YbBeCl4 (Pnna) was studied in DFT-r2SCAN, where its electronic dielectric permittivity ε_el (r2SCAN meta-GGA) equals 3.20. RbYO₂ (R3̄m) was studied in DFT-r2SCAN, where its electronic dielectric permittivity ε_el (r2SCAN meta-GGA) equals 3.44. Within DFT-r2SCAN, Tl₄Ca₃O₉ (Cm) is found to have an electronic dielectric permittivity ε_el (r2SCAN meta-GGA) of 5.40. Within DFT-r2SCAN, MgAl2O4 (I-42m) is found to have an electronic dielectric permittivity ε_el (r2SCAN meta-GGA) of 2.64. When MgAl2O4 (Fd-3m) is measured, the electronic permittivity is 2.77 (300 K, infrared reflectance). BaMgTiTe₄ (I4̄) was studied in DFT-r2SCAN, where its electronic dielectric permittivity ε_el (r2SCAN meta-GGA) equals 7.28. ZnBeBPN₄ (I4̄) was studied in DFT-r2SCAN, where its electronic dielectric permittivity ε_el (r2SCAN meta-GGA) equals 4.81. Within DFT-r2SCAN, ZnAl₂Se₄ (P4̄2c) is found to have an electronic dielectric permittivity ε_el (r2SCAN meta-GGA) of 4.81. Within DFT-r2SCAN, chalcopyrite LiGaTe₂ is found to have an electronic dielectric permittivity ε_el (r2SCAN meta-GGA) of 6.60. AlPO₄ (I4̄2m) was studied in DFT-r2SCAN, where its electronic dielectric permittivity ε_el (r2SCAN meta-GGA) equals 2.47. In the lab, AlPO4 (P3221) shows an electronic permittivity of 2.32 (in the basal plane, optical value quoted from Weber's handbook). BiOF (P4₂/m) was studied in DFT-r2SCAN, where its electronic dielectric permittivity ε_el (r2SCAN meta-GGA) equals 3.72. BiHg₃SeS₃Br (Pm) was studied in DFT-r2SCAN, where its electronic dielectric permittivity ε_el (r2SCAN meta-GGA) equals 7.98.